First-principles data

BEEF-vdW predicts that the (1 1 0) facet of orthorhombic Zn3Pd8P2 (Cmmm, #65) (film 13.0 angstroms in thickness) (remark: doubtful: it includes the strain energy of another functional's geometry) has a surface energy of 0.89 J/m2.
HSE06 predicts that S_{Se} in hexagonal scandium monoselenide (P-6m2, #187) (on 1 of 18 sublattice sites) has a substitution energy of -0.35 eV.
HSE06 predicts that Ga_{Ge} (site 4 of 6) in monoclinic SnGe3Si (Cm, #8) (on 1 of 18 sublattice sites) (remark: doubtful) has a substitution energy of 0.25 eV.
LDA gives rhombohedral RhAg2I6 (R-3, #148) a density of states within about 0.4 eV of the Fermi level of 0.772 states/eV per atom.
r2SCAN predicts that neutral Pd_{As} in tetragonal Cu3Pd4As (I4/mmm, #139) (32-site supercell) has a density of states within about 0.4 eV of the Fermi level of 0.375 states/eV per atom.
MS0 gives the (11-20) facet of rhombohedral CrCsTe2 (R-3m, #166) (film 8.3 angstroms in thickness) (remark: doubtful: it includes the strain energy of another functional's geometry) a surface energy of 0.32 J/m2.
rVV10 gives monoclinic Nb2HfSe6 (C2/m, #12) a volume of 23.6 Å³/atom.
HSE06 predicts that Ti4Co3Pt (C2/m) has a magnetic moment of 0.61 μB/atom.
PBEsol gives the (11-20) facet of trigonal Au2TlKTe2 (P-3m1, #164) (film 11.6 angstroms in thickness) an electron affinity of 3.81 eV.
MS1 gives the (1 0 0) facet of monoclinic VAgF6 (C2/m, #12) (film 11.8 angstroms in thickness) an ionization potential of 7.43 eV.
MGGAC predicts that monoclinic GeCu2O4 (C2/c, #15) has a largest spin moment on one atom of 0.718 μB. Measurements on GeCu2O4 (I41/amd) find an ordered moment of 0.89 μB (for Cu, 2 K, neutron powder diffraction).
r2SCAN gives B_{C} (next to 6 Ti) in trigonal GaTiHfC (P-3m1, #164) (on 1 of 8 sublattice sites) a density of states within about 0.4 eV of the Fermi level of 0.358 states/eV per atom.
HSE06 gives orthorhombic Ir5Nb3 (Amm2, #38) a volume of 15.2 Å³/atom.
SevenNet-0 (machine-learned potential) predicts that orthorhombic Cu4Y3Si3Ge (Imm2, #44) has a transverse speed of sound in a polycrystal of 2.590 km/s and an elastic Debye temperature of 336.0 K.
HSE12 predicts that the (100) surface of Rh3In (Pmmn) (4.5 Å film) has a calculated band gap of 0.00 eV.
HLE16 predicts that the (11-20) facet of trigonal AlInAsSb (P3m1, #156) (film 10.8 angstroms in thickness) has an electron affinity of 4.66 eV.